First-principles data

* orthorhombic Sn5Ge2Si5 (space group Pmm2): DFT (PBE) atomic volume 27.3 Å^3/atom
* rhombohedral TiCrO3 (space group R32), +2% (0001) biaxial strain: SevenNet-l3i5 (machine-learned potential) atomic volume 11.3 Å^3/atom
* B2 TiCu (space group Pm-3m), starting prototype: CsCl: DFT (PBE) atomic volume 14.5 Å^3/atom; vs experiment: TiCu (P4/mmm): volume = 14.08 Å³/atom (diffraction)
* cubic iron palladium (FePd) (space group Pm-3m): DFT (PBEsol) (remark: not the ground state) atomic volume 13.5 Å^3/atom
* tetragonal tin monoxide, +1.2% (001) biaxial strain: r2SCAN+D3(BJ) atomic volume 17.5 Å^3/atom; vs experiment: unstrained SnO (P4/nmm): volume = 18.13 Å³/atom (296 K, diffraction)
* rhombohedral Hf2Nb3C5 (space group R-3m): DFT (PBEsol) atomic volume 11.4 Å^3/atom
* LiMg14BiO16 (space group P4/mmm): DFT (PBEsol) atomic volume 9.9 Å^3/atom
* monoclinic B4N3P (space group Cm), +1.5% (001) biaxial strain: DFT (r2SCAN) atomic volume 7.5 Å^3/atom
* rhombohedral CdZnSe2 (space group R3m), +3% (0001) biaxial strain: DFT (PBEsol) atomic volume 26.1 Å^3/atom
* SnO2 (space group P6422): DFT (r2SCAN) atomic volume 22.8 Å^3/atom; vs experiment: SnO2 (P42/mnm): volume = 11.91 Å³/atom (diffraction)
* tetragonal In4AsSb3 (space group P-4m2), at 2 GPa: PET-OMAD-S (machine-learned potential) atomic volume 31.6 Å^3/atom
* CuPt-ordered InAlP2 (space group R3m): MACE-MPA-0 (machine-learned potential) atomic volume 23.6 Å^3/atom
* cubic HfZr3C4 (space group Pm-3m), -2.4% (110) biaxial strain: PET-OMat-S (machine-learned potential) atomic volume 12.5 Å^3/atom
* Bi2TaNbO8 (space group Pm), -1.5% uniaxial strain along [100]: PET-OMAD-S (machine-learned potential) atomic volume 13.7 Å^3/atom
* trigonal Ga2SbAs (space group P3m1), +1% (0001) biaxial strain: PET-MAD-S 1.6 (machine-learned potential) atomic volume 26.2 Å^3/atom
* tetragonal TiBrCl (space group P4/nmm): DFT (PBE) atomic volume 22.6 Å^3/atom